Benchmark for NdPS4 (I41/acd)

Volume
- calculated, r2SCAN: 24.31 Å³/atom
- experiment: 23.57 Å³/atom (diffraction)